Computed values

Task: estimate the HSE06+D3 result for C₁₂H₁₂S₄ in #12 (at 4.5 GPa).
Answer: volume per atom 9 A^3/atom

Task: estimate the PBEsol result for Zr₃AlC in #221 (-1% biaxial strain in the (001) plane).
Answer: volume per atom 18 A^3/atom

Q: What does PBEsol give for TaCoSi in #62?
A: The volume per atom is 13 A^3/atom.

Q: What does HSE06+D3 give for Te₂Se in #160 (-2.4% biaxial strain in the (0001) plane)?
A: The volume per atom is 30 A^3/atom.

Task: estimate the TM result for HfTiNi2Si2 in R3m (-0.5% biaxial strain in the (0001) plane).
Answer: volume per atom 15 A^3/atom

Task: estimate the r²SCAN result for Ti₅Te₄ in #87 (-3% uniaxial strain along [110]).
Answer: volume per atom 21 A^3/atom
Measurements on unstrained Ti5Te4 (I4/m) find a volume of 21.65 Å³/atom (diffraction).

Task: estimate the MACE-MPA-0 (machine-learned potential) result for Pb₂TiSiO₆ in #123.
Answer: volume per atom 12 A^3/atom

Task: estimate the EAM (force field) result for Ti₄CoCu in #123 (+0.5% biaxial strain in the (110) plane) (remark: doubtful: it relaxed to a cell whose proportions differ from the given one's by over 8%).
Answer: volume per atom 16 A^3/atom